Computed values

Mg3Zn2Cd3S8 (Pm) by LDA -> V/N 21.6 Å³/atom
cubic BaSnO3 (Pm-3m) by BLYP -> V/N 15.3 Å³/atom [measured: volume = 13.87 Å³/atom (diffraction)]
ordered Cd0.5Zn0.5S (No. 115) by GGA-PBE -> V/N 23.1 Å³/atom
ordered Ge0.4Si0.6 (No. 44) by GGA-PBEsol -> V/N 21.0 Å³/atom
CoFePd (No. 25) by GGA-PBE -> V/N 12.9 Å³/atom
ordered W0.5Mo0.5O3 (No. 123) by GGA-PBE -> V/N 14.1 Å³/atom
zinc-blende CdSe, ε_biax = +2% in the (001) plane by r2SCAN+rVV10 -> V/N 28.8 Å³/atom [measured: unstrained CdSe (P63mc): volume = 28.05 Å³/atom (diffraction)]
GaO3Sc (No. 8), ε_biax = -1.6% in the (010) plane by r²SCAN -> V/N 11.0 Å³/atom
bcc Ta by r²SCAN -> V/N 18.2 Å³/atom [measured: volume = 18.01 Å³/atom (diffraction)]
Cu3Mn (No. 65), uniaxially strained by +1.5% along [010] by SevenNet-0 (machine-learned potential) (remark: not the ground state) -> V/N 12.4 Å³/atom
ordered V3Ge0.5Si0.5 (No. 200), uniaxially strained by +2.4% along [001] by AM05 -> V/N 12.9 Å³/atom
CsCl-type AuLi by GGA-PBE -> V/N 15.1 Å³/atom
wurtzite ZnS (P63mc) by GGA-PBEsol -> V/N 19.3 Å³/atom [measured: volume = 19.81 Å³/atom (diffraction)]
CuInO (No. 67) by GGA-PBE (remark: doubtful: it relaxed to a cell whose proportions differ from the given one's by over 8%) -> V/N 18.6 Å³/atom
Ge3Bi2Te6 (R3m) by LDA -> V/N 29.1 Å³/atom [measured: volume = 28.37 Å³/atom (diffraction)]
SnTiC2 (R-3m) by GGA-PBE -> V/N 12.1 Å³/atom